Simulation summary

Calculations on Ga2SnBi2 (I4/mmm, #139) with DFT-r2SCAN yield a cell volume per atom of 26.2 A^3/atom.

With GFN1-xTB (tight binding), we obtain for GaP (P42/mnm) a cell volume per atom of 23.7 A^3/atom. In experiments on GaP (F-43m), the volume is 20.24 Å³/atom (diffraction).